Simulation summary

TiGeSi₂O₈ (Immm, No. 71), (100) in-plane biaxial strain of -1% by rSCAN (remark: doubtful: the result may have an error that comes from the set-up or the analysis) → theoretical VBM–CBM gap 2.12 eV
cubic perovskite lead metastannate by GW (G0W0 from PBE) → theoretical VBM–CBM gap 2.75 eV [experiment: PbSnO3 (Fd-3m): band gap 2.8 eV (powder, UV-vis diffuse reflectance)]
antiperovskite Mn3ZnC (Pm-3m), no spin by AM05 → theoretical VBM–CBM gap 0.00 eV
PbZnTe₂ (P3m1, No. 156), cell parameters taken from PbCdTe₂ by PBEsol → theoretical VBM–CBM gap 0.67 eV
RuIrGeSi (Pmn21) by WC → theoretical VBM–CBM gap 0.00 eV
manganese sulfide (P6₃mc, No. 186), under 2 GPa by PBEsol (remark: doubtful) → theoretical VBM–CBM gap 0.00 eV
PtNi₄Ti₅ (P4/mmm, No. 123), cell parameters taken from PtNi₄Al₅ by PBEsol → theoretical VBM–CBM gap 0.00 eV
ZrTi₃O₈ (Pm, No. 6), +1% uniaxial strain parallel to [100] by AM05 → theoretical VBM–CBM gap 2.84 eV
calcium magnesium silicide (Pnma, No. 62), (001) in-plane biaxial strain of -2.25% by HSE06 (remark: doubtful: the step to a band edge, which was taken from another method's bands, may not hold here) → theoretical VBM–CBM gap 0.19 eV [experiment: unstrained CaMgSi (Pnma): band gap 0.26 eV (photoemission)]
CaPbZr₂O₆ (Amm2, No. 38) by HSEsol → theoretical VBM–CBM gap 4.31 eV
GeSSe, 2D sheet by LDA (remark: doubtful: the gap is so narrow that the bands may be crossed or inverted) → theoretical VBM–CBM gap 0.02 eV
ZrTaMn (Imma), -2% biaxial strain in the (010) plane by PBEsol → theoretical VBM–CBM gap 0.00 eV
InGaAl₂P₄ (P-42m, No. 111) by WC → theoretical VBM–CBM gap 1.39 eV
CoPSe3 (R-3), at 8 GPa by r2SCAN → theoretical VBM–CBM gap 0.00 eV
hexagonal molybdenum phosphide, (0001) in-plane biaxial strain of -2% by revPBE → theoretical VBM–CBM gap 0.00 eV [experiment: unstrained MoP (P-6m2): band gap 0 eV (a metal, no gap)]
CaCd2P2 (P-3m1) by WC → theoretical VBM–CBM gap 0.85 eV [experiment: band gap 1.58 eV (powder, photoluminescence)]
MgH₂MoO₅ (P-1, No. 2), +1% uniaxial strain parallel to [001] by LDA → theoretical VBM–CBM gap 3.84 eV
ZnHgSTe (R3m), on the lattice of CdHgSTe by HSE06 → theoretical VBM–CBM gap 0.26 eV
GeSiO₄ (Pc, No. 7), +1.5% uniaxial strain parallel to [010] by HSE06@PBE → theoretical VBM–CBM gap 6.09 eV
distrontium ruthenate (Fmmm, No. 69) by r2SCAN+rVV10 → theoretical VBM–CBM gap 0.00 eV
ZrSe2, sheet, on the lattice of SnSe2 by AM05 → theoretical VBM–CBM gap 0.57 eV
CuPt-ordered GaAlAs₂ (R3m, No. 160), -1.5% uniaxial strain parallel to [0001] by HSE06@PBE → theoretical VBM–CBM gap 1.44 eV
WMo₃S₇Se (P3m1, No. 156), (0001) in-plane biaxial strain of -1% by HSE06@PBE → theoretical VBM–CBM gap 1.10 eV
Ge2N2O (Cmc21), -2% biaxial strain in the (010) plane by PBE → theoretical VBM–CBM gap 2.71 eV
WSO₆ (P42₁2, No. 90) by PBEsol → theoretical VBM–CBM gap 0.56 eV
SrSc2TiO6 (Pmc21) by r2SCAN → theoretical VBM–CBM gap 2.61 eV
Sb₂Se₂Te (R-3m, No. 166), under biaxial strain of +2% in the (0001) plane, other dimensions fixed by HSE06 → theoretical VBM–CBM gap 0.48 eV
cubic perovskite barium titanate, under biaxial strain of +3% in the (110) plane, other dimensions fixed by HSE06 → theoretical VBM–CBM gap 2.77 eV [experiment: unstrained BaTiO3 (Pm-3m): band gap 3.41 eV (thermal gap from high-temperature equilibrium conductivity (above 600 C), conductivity minimum vs PO2)]
NaCuO (P4/mmm) by HSE06 → theoretical VBM–CBM gap 2.11 eV
SnPtS₃Se (P3m1, No. 156), under biaxial strain of -2.4% in the (0001) plane, other dimensions fixed by GW (G0W0 from PBE) → theoretical VBM–CBM gap 1.14 eV
zinc iodide, 2D sheet by HSE06 → theoretical VBM–CBM gap 3.90 eV
PtNi₃GeSi₃ (Pm, No. 6), +3% uniaxial strain parallel to [100] by PBEsol → theoretical VBM–CBM gap 0.00 eV